tetragonal AuIn2Ag in No. 107 was studied in GGA-PBEsol, where its c-axis Drude plasma frequency equals 7.081 eV, its product of resistivity and electron mean free path, averaged over directions equals 11.24 10⁻¹⁶ Ω m², its (ρλ)_ab equals 10.86 10⁻¹⁶ Ω m², its c-axis resistivity–mean free path product equals 12.09 10⁻¹⁶ Ω m², its ν (Hill average) equals 0.401 and its speed of sound (longitudinal, polycrystalline) equals 2.889 km s⁻¹.
La2CdCuSi2 in P-6m2 was studied in r²SCAN (remark: doubtful: two programs disagree under PBEsol), where its c-axis Drude plasma frequency equals 1.548 eV.
Within GGA-PBEsol, trigonal Al3CuLu2 in No. 156 (same cell size and shape as Y2CuAl3) (remark: doubtful) is found to have a c-axis Drude plasma frequency of 1.636 eV.
V2In in I4/mmm (+1.5% uniaxial strain along [001]) was studied in r2SCAN+rVV10 (remark: doubtful), where its c-axis Drude plasma frequency equals 2.030 eV.
Within r²SCAN, tetragonal NiIr in No. 123 (same cell size and shape as IrRh) is found to have a c-axis Drude plasma frequency of 5.991 eV, a product of resistivity and electron mean free path, averaged over directions of 5.549 10⁻¹⁶ Ω m², a (ρλ)_ab of 5.098 10⁻¹⁶ Ω m² and a c-axis resistivity–mean free path product of 6.741 10⁻¹⁶ Ω m².
tetragonal Pt2CaBaN2 in No. 115 was studied in r²SCAN (remark: doubtful: two programs disagree under PBEsol), where its c-axis Drude plasma frequency equals 0.922 eV and its c-axis resistivity–mean free path product equals 386.3 10⁻¹⁶ Ω m².
Within r²SCAN, tetragonal GaY5 in No. 123 (remark: doubtful) is found to have a c-axis Drude plasma frequency of 2.508 eV.
Within r²SCAN, tetragonal AlMoTi4 in No. 123 (same cell size and shape as V4MoAl) (remark: doubtful) is found to have a c-axis Drude plasma frequency of 2.030 eV.
Within r²SCAN, Ag2RhCu in P4mm is found to have a c-axis Drude plasma frequency of 5.297 eV, a product of resistivity and electron mean free path, averaged over directions of 8.554 10⁻¹⁶ Ω m², a (ρλ)_ab of 7.254 10⁻¹⁶ Ω m² and a c-axis resistivity–mean free path product of 13.33 10⁻¹⁶ Ω m².
Within GGA-PBEsol, tetragonal YBaSb in No. 129 (remark: doubtful) is found to have a c-axis Drude plasma frequency of 1.539 eV.
Within r²SCAN, tetragonal AlIn2Y3 in No. 123 (remark: doubtful) is found to have a c-axis Drude plasma frequency of 2.614 eV.
rhombohedral RhW4 in No. 166 (same cell size and shape as Nb4Rh) was studied in r²SCAN (remark: doubtful), where its c-axis Drude plasma frequency equals 5.228 eV.
tetragonal TaTiN in No. 129 was studied in GGA-PBEsol (remark: doubtful), where its c-axis Drude plasma frequency equals 2.850 eV.
tetragonal NbZrSe4 in No. 119 (uniaxially strained by -1% along [001]) was studied in GGA-PBEsol (remark: doubtful), where its c-axis Drude plasma frequency equals 2.477 eV.
tetragonal ZnTa in No. 123 was studied in optB88-vdW (remark: doubtful), where its c-axis Drude plasma frequency equals 3.619 eV.
hexagonal CuNi in No. 187 (same cell size and shape as PdCu) was studied in vdW-DF2, where its c-axis Drude plasma frequency equals 3.737 eV, its product of resistivity and electron mean free path, averaged over directions equals 9.520 10⁻¹⁶ Ω m², its (ρλ)_ab equals 8.115 10⁻¹⁶ Ω m² and its c-axis resistivity–mean free path product equals 14.56 10⁻¹⁶ Ω m².
hexagonal RhAu in No. 187 was studied in r²SCAN, where its c-axis Drude plasma frequency equals 5.966 eV, its product of resistivity and electron mean free path, averaged over directions equals 6.727 10⁻¹⁶ Ω m², its (ρλ)_ab equals 6.665 10⁻¹⁶ Ω m² and its c-axis resistivity–mean free path product equals 6.856 10⁻¹⁶ Ω m².
Within r²SCAN, tetragonal CuTiHf in No. 129 (remark: doubtful) is found to have a c-axis Drude plasma frequency of 2.364 eV.
tetragonal La3Ge in No. 139 was studied in GGA-PBEsol (remark: doubtful), where its c-axis Drude plasma frequency equals 4.741 eV.
Within GGA-PBEsol, tetragonal Ga2Co in No. 123 is found to have a c-axis Drude plasma frequency of 4.666 eV, a product of resistivity and electron mean free path, averaged over directions of 9.096 10⁻¹⁶ Ω m², a (ρλ)_ab of 7.451 10⁻¹⁶ Ω m², a c-axis resistivity–mean free path product of 16.29 10⁻¹⁶ Ω m², a ν (Hill average) of 0.272 and a speed of sound (longitudinal, polycrystalline) of 5.535 km s⁻¹.
tetragonal Sn4PtIr in No. 123 was studied in GGA-PBEsol (remark: doubtful), where its c-axis Drude plasma frequency equals 4.830 eV.
tetragonal PtRh2Mo3 in No. 123 (same cell size and shape as V3Rh2Pt) was studied in GGA-PBEsol (remark: doubtful), where its c-axis Drude plasma frequency equals 5.072 eV.
tetragonal TiZrGe2Sb2 in No. 99 was studied in GGA-PBEsol (remark: doubtful), where its c-axis Drude plasma frequency equals 2.232 eV and its c-axis resistivity–mean free path product equals 57.23 10⁻¹⁶ Ω m².
tetragonal Au3V in No. 139 was studied in r²SCAN (remark: not the ground state), where its c-axis Drude plasma frequency equals 4.335 eV, its product of resistivity and electron mean free path, averaged over directions equals 12.96 10⁻¹⁶ Ω m², its (ρλ)_ab equals 11.86 10⁻¹⁶ Ω m² and its c-axis resistivity–mean free path product equals 15.91 10⁻¹⁶ Ω m².
rhombohedral InCu2Ba in No. 166 was studied in r²SCAN (remark: doubtful), where its c-axis Drude plasma frequency equals 2.038 eV and its c-axis resistivity–mean free path product equals 56.21 10⁻¹⁶ Ω m².
Within GGA-PBEsol, tetragonal CuRu2NbTa2 in No. 99 (remark: doubtful) is found to have a c-axis Drude plasma frequency of 2.448 eV.
tetragonal GaPd2AlSr in No. 119 (same cell size and shape as SrMgPd2Ga) was studied in r²SCAN (remark: doubtful), where its c-axis Drude plasma frequency equals 3.863 eV and its c-axis resistivity–mean free path product equals 25.92 10⁻¹⁶ Ω m².
Within r²SCAN, Ta2CuAl in I4/mmm (remark: doubtful) is found to have a c-axis Drude plasma frequency of 3.078 eV.
Within r²SCAN, tetragonal Ga3YCa2 in No. 123 (remark: doubtful) is found to have a c-axis Drude plasma frequency of 4.006 eV.
delafossite CoPdO2 was studied in r2SCAN+rVV10 (remark: doubtful), where its c-axis Drude plasma frequency equals 0.255 eV. In the lab, it shows a plasma energy of 0.285 eV (along c, at room temperature, from a fit to reflectance spectra, on a single crystal).
Within r²SCAN, rhombohedral Hf2CTe in No. 166 (remark: doubtful) is found to have a c-axis Drude plasma frequency of 1.718 eV, a product of resistivity and electron mean free path, averaged over directions of 27.69 10⁻¹⁶ Ω m² and a c-axis resistivity–mean free path product of 63.04 10⁻¹⁶ Ω m².
trigonal Au2LaBaAs2 in No. 164 (same cell size and shape as BaLaNi2As2) was studied in GGA-PBEsol (remark: doubtful), where its c-axis Drude plasma frequency equals 1.136 eV and its c-axis resistivity–mean free path product equals 139.2 10⁻¹⁶ Ω m².